Calculated properties

| Formula | Space group | Case | Functional | Remark | Result | observed |
|---|---|---|---|---|---|---|
| tetragonal BaSr3Ti4O12 | P4/mmm | - | HSE06 | - | computed energy band gap 3.31 eV | Ba0.25Sr0.75TiO3 (alloy, Pm-3m): band gap = 3.4 eV (film, UV-vis spectrophotometry) |
| Sc2AsS | R-3m | interstitial Si | r2SCAN | - | change in total magnetic moment of the cell on adding one Si atom 0.00 μB | - |
| orthorhombic ordered Sr0.5Ca0.5Sn | Pmma | - | r2SCAN | - | formation energy per atom -0.76 eV atom⁻¹ | - |
| SrPdGa3 | Cmcm | (110) surface | r2SCAN | - | vacuum work function 3.87 eV | - |
| SmBr3 | Cmcm | - | r2SCAN+rVV10 | 4f moments left out | net spin moment 0.00 μB per atom | - |
| cubic V6MnSi (211) | Pm-3 | - | r2SCAN | - | surface energy σ 2.70 J/m^2 | - |
| orthorhombic NiIrO4 (010) | Cmmm | - | r2SCAN | - | r²SCAN adsorption energy of H -1.76 eV; CH3 adsorption energy using the regularized-restored SCAN (r²SCAN) functional -0.64 eV; r2SCAN adsorption energy of H relative to that of CH3 -1.11 eV | - |
| hexagonal ZrMn6GaSi5 | P-6m2 | - | r2SCAN | - | formation energy per atom -0.38 eV atom⁻¹ | - |
| Y13Mg2 | P-1 | - | r2SCAN | - | V/N 32.0 Å^3/atom | - |
| cubic Cu32B | Pm-3m | spin-unpolarized | r2SCAN | - | ρ 9.03 g cm⁻³; crystal binding energy relative to isolated atoms 3.92 eV atom⁻¹; N(EF) 0.288 per eV per atom | - |
| rhombohedral AlSiTe | R-3m | - | r2SCAN+rVV10 | - | shear modulus 22 GPa; modulus of elasticity 55 GPa | - |
| tetragonal NdRh2P2 (102) | P4/nmm | - | r2SCAN | - | vacuum work function 3.94 eV | - |
| Y2Te5O13 | P-1 | - | HSE06 with spin-orbit coupling where it matters, averaged at 300 K, over all directions | - | HSE06 mean hole effective mass mh* 3.37 m₀ | - |
| orthorhombic Hf3ZnN | Cmcm | face: (0 1 0) | r2SCAN | - | γ_(010) for the most stable termination 1.99 J/m^2; Φ_(010) (most stable termination) 4.09 eV | - |
| orthorhombic LaNi5Ge3 | Cmcm | S(i) center | r2SCAN | - | S–host binding energy for a single guest atom -0.81 eV; excess volume of the cell with one added S atom over the pristine cell 18.2 Å³; change in total magnetic moment of the cell on adding one S atom 0.00 μB | - |
| Ca3MoO6 | R-3 | start: r²SCAN | G0W0@r2SCAN | - | lowest direct r2SCAN+G0W0 bandgap 4.58 eV; energy of the minimum direct gap above Eg in r²SCAN-based G₀W₀ 0.00 eV | - |
| matlockite-type barium fluorobromide | - | - | r2SCAN | - | ρ 5.13 g cm⁻³; energy above the lowest-energy combination of other phases -66 meV per atom; crystal binding energy relative to isolated atoms 4.86 eV atom⁻¹ | density = 4.96 g/cm³ (291 K) |
| hexagonal CaCuSb (0001) | P63/mmc | - | r2SCAN | - | surface energy σ 0.91 J/m^2 | - |
| monoclinic KNaTiO3 | C2/c | - | r2SCAN | - | net spin moment 0.00 μB per atom | - |
| rhombohedral PdCu6 (21-37) | R-3m | - | r2SCAN | - | vacuum work function 4.67 eV | - |
| orthorhombic trinickel boride (Ni3B) | Pnma | - | the RPA on formation and cohesion (on r2SCAN's orbitals) | - | energy of formation from the elements within the RPA -0.17 eV atom⁻¹; cohesive energy E_coh from ACFDT-RPA 4.76 eV atom⁻¹ | formation enthalpy = -88.9 kJ/mol (orthorhombic, 298 K) |
| tetragonal Hg7Cd24RuTe32 | P-42m | - | r2SCAN+rVV10 | - | ρ 6.26 g cm⁻³; crystal binding energy relative to isolated atoms 2.32 eV atom⁻¹ | - |
| D022-TiGa3 | I4/mmm | no spin | r2SCAN | - | ρ 6.91 g cm⁻³; crystal binding energy relative to isolated atoms 3.70 eV atom⁻¹; N(EF) 0.328 per eV per atom | - |
| triclinic Li5Ni3Sn2O10 | P1 | - | HSE06 | - | computed direct gap Eg^dir 2.62 eV; ρ 5.38 g cm⁻³; energy above the lowest-energy combination of other phases 13 meV per atom | - |